## wurtzite BeO (P63mc)
HSEsol results
V/N: 6.7 Å³/atom
observed: volume 6.90 Å³/atom (diffraction)

## C1b MnPtSn
r²SCAN+rVV10 results
V/N: 19.7 Å³/atom
observed: volume 20.48 Å³/atom (diffraction)

## TmPt2 (Fd-3m)
vdW-DF2 results
V/N: 20.3 Å³/atom
observed: volume 17.97 Å³/atom (diffraction)

## TbInO₃ (P6₃cm)
PBEsol results
V/N: 14.0 Å³/atom
observed: volume 14.14 Å³/atom (273 K, diffraction)

## δ-CsPbI3 (Pnma)
revTPSS results
V/N: 46.9 Å³/atom
observed: volume 47.46 Å³/atom (295 K, diffraction)

## MnGeO3 (Pbca)
HSE06 results
V/N: 12.4 Å³/atom
observed: volume 12.20 Å³/atom (diffraction)

## Fe4O5 (Cmcm)
PBE+U results
V/N: 10.4 Å³/atom
observed: volume 9.94 Å³/atom (diffraction)

## PbO (P4/nmm)
PBEsol results
V/N: 20.2 Å³/atom
observed: volume 19.83 Å³/atom (295 K, diffraction)

## ScRh3 (Pm-3m)
MACE-MPA-0 (a learned potential that was trained on PBE), at its own relaxed structure and not DFT's results
V/N: 15.3 Å³/atom
observed: volume 14.83 Å³/atom (diffraction)

## Cu3SbSe3 (Pnma)
PBEsol results
V/N: 19.9 Å³/atom
observed: volume 20.70 Å³/atom (diffraction)

## α-Na₂B₄O₇ (P-1)
r²SCAN+rVV10 results
V/N: 11.0 Å³/atom
observed: volume 11.34 Å³/atom (298 K, diffraction)

## Li₂Pd₃B (P4₃32)
PBE+D3 results
V/N: 12.6 Å³/atom
observed: volume 12.83 Å³/atom (diffraction)

## Cd₄P₂I₃ (Pbca)
BLYP results
V/N: 32.9 Å³/atom
observed: volume 28.83 Å³/atom (diffraction)

## Th3Si2 (P4/mbm)
PET-OMATPES (a learned potential that was trained on r²SCAN), at its own relaxed structure and not DFT's results
V/N: 25.7 Å³/atom
observed: volume 25.50 Å³/atom (diffraction)

## δ-Er₂S₃
PBE results
V/N: 23.4 Å³/atom
observed: volume 22.95 Å³/atom (diffraction)

## zircon-type TbVO₄
optB86b-vdW results
V/N: 13.5 Å³/atom
observed: volume 13.58 Å³/atom (diffraction)